formula	symmetry	case	method	remark	result	experiment
tetragonal As1 Co1 Pd1	P4/nmm, #129	in the CoCuAs lattice	r2SCAN-L	-	DOS within ~0.2 eV of E$_{F}$ 0.311 states/eV per atom	-
tetragonal Os4 Pt5	I4/mmm, #139	-	GGA-PBEsol	-	DOS within ~0.2 eV of E$_{F}$ 0.952 states/eV per atom; arithmetic mean of the Voigt and Reuss shear moduli 162.5 GPa; Young's modulus (Voigt–Reuss–Hill average) 419.5 GPa; elastic tensor component C$_{11}$ 534.6 GPa; elastic tensor component C$_{12}$ 213.1 GPa; elastic tensor component C$_{13}$ 244.3 GPa	-
tetragonal Co2 Ni4 Pd1 Pt1	P$\bar{4}$m2, #115	-	GGA-PBEsol	-	DOS within ~0.2 eV of E$_{F}$ 1.269 states/eV per atom; spin polarisation of the electronic states near the Fermi level -68.20 %; maximum local spin moment 1.806 μB; orbital magnetic moment of the most magnetic element 0.086 μB	-
orthorhombic Al3 Ni3 Ru1 Ti1	Amm2, #38	ε = +1.6% along [100], all other strain components zero	r²SCAN	-	DOS within ~0.2 eV of E$_{F}$ 0.606 states/eV per atom; strain-induced change in total energy 2.938 meV atom⁻¹; uniaxial stress (+ tensile, − compressive) 5.045 GPa	-
monoclinic S2 Se2 V5	C2/m, #12	-	optB86b-vdW	-	DOS within ~0.2 eV of E$_{F}$ 0.705 states/eV per atom	-
rhombohedral C3 Ga2 Ta5	R$\bar{3}$m, #166	-	MS-PBEl	-	DOS within ~0.2 eV of E$_{F}$ 0.219 states/eV per atom	-
L12 VPd$_{3}$	-	+0.5% equibiaxial strain in (001)	r²SCAN	doubtful: the run may have ended in a false, metastable or unconverged electronic or spin state	DOS within ~0.2 eV of E$_{F}$ 1.209 states/eV per atom; ⟨v$_{F}$⟩ 2.294 10⁵ m/s; spin polarisation of the electronic states near the Fermi level 79.13 %; strain-induced change in total energy 0.632 meV atom⁻¹; average of the two in-plane principal stresses (tension taken as positive) 1.500 GPa	-
CoCuAl2	Cmme	-	N12	-	DOS within ~0.2 eV of E$_{F}$ 0.130 states/eV per atom	-
monoclinic Ir1 O6 Sr2 Zr1	C2/m, #12	-	AM05	-	DOS within ~0.2 eV of E$_{F}$ 0.508 states/eV per atom; spin polarisation of the electronic states near the Fermi level -24.95 %; maximum local spin moment 0.420 μB	-
tetragonal Al4 Ir1 Pt3 Sr2	P$\bar{4}$m2, #115	-	r²SCAN	-	DOS within ~0.2 eV of E$_{F}$ 0.390 states/eV per atom; arithmetic mean of the Voigt and Reuss shear moduli 43.00 GPa; Young's modulus (Voigt–Reuss–Hill average) 114.2 GPa; elastic tensor component C$_{11}$ 164.1 GPa; elastic tensor component C$_{12}$ 82.95 GPa; elastic tensor component C$_{13}$ 88.41 GPa	-
tetragonal Ga2 Ir2 La1	I4/mmm, #139	-	GGA-PBEsol	-	DOS within ~0.2 eV of E$_{F}$ 0.460 states/eV per atom; arithmetic mean of the Voigt and Reuss shear moduli 57.33 GPa; Young's modulus (Voigt–Reuss–Hill average) 150.6 GPa; elastic tensor component C$_{11}$ 202.7 GPa; elastic tensor component C$_{12}$ 106.5 GPa; elastic tensor component C$_{13}$ 100.1 GPa	-
hexagonal manganese diboride	P6/mmm, #191	in the NbB$_{2}$ lattice	LDA	-	DOS within ~0.2 eV of E$_{F}$ 0.636 states/eV per atom; ⟨v$_{F}$⟩ 3.049 10⁵ m/s; spin polarisation of the electronic states near the Fermi level 17.70 %; maximum local spin moment 2.377 μB	unstrained MnB2 (P6/mmm): ordered moment 2.6 μB (powder, for Mn, neutron diffraction)
SrRh2SiGe	P4/nmm	-	WC	doubtful	DOS within ~0.2 eV of E$_{F}$ 0.560 states/eV per atom	-
Sr2Rh2Pd	Immm	-	LDA	-	DOS within ~0.2 eV of E$_{F}$ 0.717 states/eV per atom	-
orthorhombic B2 Ni2 Y1	Fddd, #70	uniaxial [001] strain of +2%	r2SCAN+SOC	-	DOS within ~0.2 eV of E$_{F}$ 0.554 states/eV per atom	-
monoclinic Al1 Cu1 Ti2	P2$_{1}$/m, #11	uniaxial [100] strain of +1.2%	r²SCAN	-	DOS within ~0.2 eV of E$_{F}$ 0.699 states/eV per atom; strain-induced change in total energy 0.894 meV atom⁻¹; uniaxial stress (+ tensile, − compressive) 1.463 GPa	-